## Nb₅Ni (P4/mmm)
hybrid DFT (HSE06) results
bulk modulus: 186 GPa

## PoO2 (Fm-3m)
SOGGA results
computed smallest direct gap: 2.882 eV

## In₂B₄As₃Sb₃ (P3m1)
DFT (r2SCAN) results
remark: without LO-TO splitting
highest zone-center phonon frequency: 646 cm⁻¹

## Nb₃VFe₄Sb₄ (P4̄3m)
hybrid DFT (HSE06) results
remark: doubtful: it includes the strain energy of another functional's geometry
energy of mixing from NbFeSb and VFeSb in the F-43m structure: 10.16 meV/atom

## Zr₂NbAg (P4/mmm)
PBEsol+DMFT results
largest lasting moment of a d shell in the paramagnet: 0.180 μB
largest instantaneous moment of a d shell: 1.761 μB
mass enhancement of the quasiparticles: 1.054

## HfSnSSe₃ (P3m1), at 1 GPa
CAM-B3LYP results
computed smallest direct gap: 4.610 eV

## NaCd₂AlS₄ (I4̄2m)
DFT (PBEsol) results
formation energy: -0.92 eV per atom

## Cs₃RbS₂ (P4̄m2), at 1 GPa
PET-OMat-S (machine-learned potential) results
volume: 42.2 Å³ per atom

## HfPdGe (F4̄3m)
PBE0 results
computed smallest direct gap: 2.675 eV

## KMg₄P₃ (R3̄m)
mTASK results
mean electron effective mass: 0.40 electron masses

## MgScPdIn (F4̄3m)
DFT (r2SCAN) results
lattice constant a: 6.740 Å
density: 6.303 g/cm³
mean distance to the nearest neighbour: 2.918 Å

## ThIn₂F₆ (P6̄2m)
DFT (r2SCAN) results
mean electronic relative permittivity: 3.581
long-wavelength refractive index (mean over directions): 1.892

## RbNaTeCl₆ (P312), -2.4% uniaxial strain along [1-100]
DFT (PBEsol) results
lowest optical phonon at the zone centre (negative if imaginary): 17.71 cm⁻¹
mean electronic relative permittivity: 2.897
long-wavelength refractive index (mean over directions): 1.702

## PtTe₂ (P3̄m1)
hybrid DFT (HSE06) results
density of states within about 0.4 eV of the Fermi level: 0.309 states/eV per atom

## Hg₂WMoN₄ (P6̄m2)
MACE-MPA-0 (machine-learned potential) results
remark: doubtful: it relaxed to a cell whose proportions differ from the given one's by over 8%
lowest optical phonon at the zone centre (negative if imaginary): -36.90 cm⁻¹

## InScCu₄ (F4̄3m)
MACE-MPA-0 (machine-learned potential) results
volume: 14.9 Å³ per atom

## In₂GaAlP₃Sb (Cm)
LC-ωPBE results
remark: without LO-TO splitting
highest zone-center phonon frequency: 415 cm⁻¹

## SrCuSbF (P4/nmm)
PET-MAD-S 1.6 (machine-learned potential) results
formation energy: -1.88 eV per atom

## MoRu₂IrAl₂ (I4mm)
DFT (PBEsol) results
remark: doubtful
energy of mixing from MoIr3Al2 and MoRu3Al2 in the P4/mmm structure: -20.38 meV/atom

## Hg2Cd4S3Se3 (P3m1)
DFT (r2SCAN) results
volume: 27.3 Å³ per atom

## NbW (Cmmm)
DFT (r2SCAN) results
volume: 16.7 Å³ per atom

## ZrCuGa₂ (P4/mmm), at 1.5 GPa
DFT (PBEsol) results
density of states within about 0.2 eV of the Fermi level: 0.349 states/eV per atom
mean Fermi velocity: 6.004 10⁵ m/s

## A15 Nb₃Te
MS-PBEl results
formation energy: -0.26 eV per atom

## CdZn2S3 (I-4m2), +3% biaxial strain in the (001) plane, other dimensions held
DFT (PBEsol) results
energy relative to the unstrained cell: 15.74 meV/atom
mean in-plane stress, positive in tension: 4.043 GPa

## α-B (R3̄m), +1.5% uniaxial strain along [11-20]
DFT (r2SCAN) results
lowest optical phonon at the zone centre (negative if imaginary): 486.0 cm⁻¹
mean electronic relative permittivity: 9.013
long-wavelength refractive index (mean over directions): 3.002
measured: unstrained B (beta-rhombohedral, R-3m): electronic permittivity 8.4 (polycrystal, short-wavelength side of the 21 um absorption band); unstrained B (phase not stated): refractive index 3.27 (at 650 nm)

## BeCd4S5 (I-4m2)
PBEsol+U results
volume: 22.4 Å³ per atom

## CaMgAgAuCd (C222₁)
DFT (PBEsol) results
remark: without LO-TO splitting
highest zone-center phonon frequency: 241 cm⁻¹

## Cu₂ZnSnS₄ (I4̄), -3% uniaxial strain along [001]
DFT (PBEsol) results
volume: 19.3 Å³ per atom
measured: unstrained Cu2ZnSnS4 (I-4): volume 20.02 Å³/atom (293 K, diffraction)

## HfV2O (Cmmm)
DFT (PBEsol) results
volume: 12.9 Å³ per atom

## B1 CrC
DFT (PBEsol) results
remark: without LO-TO splitting
highest zone-center phonon frequency: 487 cm⁻¹

## SiGeN₂O (P1), +1.5% biaxial strain in the (001) plane
hybrid DFT (HSE06) results
computed smallest direct gap: 5.181 eV
energy relative to the unstrained cell: 4.496 meV/atom
mean in-plane stress, positive in tension: 3.965 GPa

## Ti₂MoAu (Ama2)
vdW-DF-cx results
remark: doubtful: the average over energy may be far from the value at the Fermi level itself, and can even change the other way
density of states within about 0.2 eV of the Fermi level: 0.802 states/eV per atom